1. ZnSnN2 in R-3m: PET-OMat-S (machine-learned potential) (remark: without LO-TO splitting) highest-frequency Γ mode without LO–TO splitting 523 cm⁻¹
2. indium sulfide (In$_{2}$S$_{3}$) in R$\bar{3}$m: LDA (remark: without LO-TO splitting) highest-frequency Γ mode without LO–TO splitting 294 cm⁻¹; vs experimental value: In2S3 (beta, I41/amd): highest zone-centre phonon 368 cm⁻¹ (300 K, Raman)